First-principles data

CHGNet 0.3.0 (machine-learned potential) gives AgCu$_3$Ga$_4$Pt$_8$ (Immm, No. 71) (P = 10 GPa) a volume of 14.0 Å³/atom.
HSE06+D3 gives C$_3$H$_9$ClSi (P2$_1$/m, No. 11) (biaxially strained by +2% in the (100) plane) a volume of 11.5 Å³/atom. Experimentally, unstrained C3H9ClSi (P21/m) has a volume of 11.72 Å³/atom (157 K, diffraction).